Computed values

At the MACE-MPA-0 (machine-learned potential) level, the lithium manganese niobium oxide LiMnNbO4 (Imma) (remark: not the ground state) shows an average volume per atom of 12.8 Å3/atom.
At the LDA level, GePb4Sn3 (P2) shows an average volume per atom of 33.5 Å3/atom.
According to SevenNet-l3i5 (machine-learned potential), the cesium lithium gallium chloride Cs2LiGaCl6 (Fm-3m) (P = 4 GPa) has an average volume per atom of 23.7 Å3/atom.
According to CHGNet 0.3.0 (machine-learned potential), the hafnium titanium oxide HfTiO4 (Pmmm) (under uniaxial strain of -1.2% in the [100] direction) has an average volume per atom of 11.7 Å3/atom.
At the PBEsol level, ScBi2InO6 (R-3) shows an average volume per atom of 14.3 Å3/atom.
At the r²SCAN level, HfCrN2 (P-3m1) shows an average volume per atom of 10.6 Å3/atom.
According to PBE, Cs2CuBiI6 (P4/mmm) has an average volume per atom of 45.1 Å3/atom.
At the r²SCAN level, O2Si (P3121) ((0001) biaxial strain, ε = +3.6%) shows an average volume per atom of 13.5 Å3/atom. Measurements on unstrained O2Si (P3221) find a volume of 13.03 Å³/atom (diffraction).
At the PET-OMat-S (machine-learned potential) level, α-quartz-type FeO4P (P3121) (remark: not the ground state) shows an average volume per atom of 15.0 Å3/atom. In the lab, FeO4P (P3121) shows a volume of 13.94 Å³/atom (diffraction).
According to r²SCAN, Li2AuSb (F-43m) (+2.4% uniaxial strain along [111]) has an average volume per atom of 17.8 Å3/atom. In experiments on unstrained Li2AuSb (F-43m), the volume is 16.71 Å³/atom (diffraction).
At the PBEsol level, GeHfO8V2 (P-4m2) shows an average volume per atom of 9.7 Å3/atom.
At the MACE-MPA-0 (machine-learned potential) level, monoclinic HfO2 (P21/c) (-1.2% biaxial strain in the (001) plane) shows an average volume per atom of 11.6 Å3/atom. As measured, unstrained HfO2 (P21/c) has a volume of 11.53 Å³/atom (diffraction).
According to SevenNet-l3i5 (machine-learned potential), intermetallic Pd3HgCd3Sn (Pm) has an average volume per atom of 19.1 Å3/atom.
At the rev-vdW-DF2 level, the indium aluminum nitride InAlN2 (R3m) shows an average volume per atom of 13.2 Å3/atom.
According to MACE-MPA-0 (machine-learned potential), intermetallic MoPtNi (Imm2) has an average volume per atom of 14.0 Å3/atom.
At the LDA level, rocksalt NTi (under uniaxial strain of +1.5% in the [110] direction) shows an average volume per atom of 9.1 Å3/atom. When unstrained NTi (Fm-3m) is measured, the volume is 9.51 Å³/atom (diffraction).